crystal  space group  system  functional  remark  result  experimental value
C$_{10}$H$_8$Br$_2$Cl$_2$N$_2$Pd  P-1, no. 2  -  r²SCAN+D3(BJ)  -  theoretical smallest direct gap 2.778 eV  -
PtCu$_3$Al  Imm2, no. 44  -  MACE-MPA-0 (machine-learned potential)  -  lowest optical phonon at the zone centre (negative if imaginary) 86.94 cm⁻¹  -
GaSb$_5$Te$_9$  P3m1, no. 156  -  r²SCAN+D3(BJ)  -  volume 31.7 Å³/atom  -
GaCoF$_6$  R-3, no. 148  +1.5% uniaxial strain along [0001]  LDA+U  doubtful: the run may have ended in a false, metastable or unconverged electronic or spin state  density of states within about 0.2 eV of the Fermi level 0.629 states/eV per atom  -
MoCu$_3$  Pmmn, no. 59  -  BEEF-vdW  -  formation energy 0.36 eV/atom  -
SrTa2O6  P4/mmm  -  HSE06 hybrid DFT  -  theoretical band gap 3.56 eV  SrTa2O6 (Pnma): band gap = 4.4 eV (powder, diffuse-reflection absorption spectroscopy)
AlB$_3$N$_4$  Amm2, no. 38  -  r2SCAN meta-GGA  -  mean electron effective mass 0.63 m_e  -
Mn$_3$Rh  P-4m2, no. 115  -  r2SCAN meta-GGA  -  net magnetic moment 0.00 μB/atom  -
Y$_4$CoNi$_3$Ga$_8$  Cm, no. 8  -  SevenNet-l3i5 (machine-learned potential)  -  volume 17.4 Å³/atom  -
CsSr$_2$BiO$_5$  Immm, no. 71  -  r2SCAN meta-GGA  doubtful  hole mass (harmonic mean over directions) 1.894 m_e  -
cubic BaFeO$_3$  -  -  DFT (PBEsol)  -  net magnetic moment 0.70 μB/atom  saturation moment per atom = 0.7 μB (cubic perovskite, powder, in a saturating field, magnetisation)
Ca$_2$ZrSnO$_6$  Pmm2, no. 25  -  HSE06 hybrid DFT  -  theoretical band gap 4.89 eV  -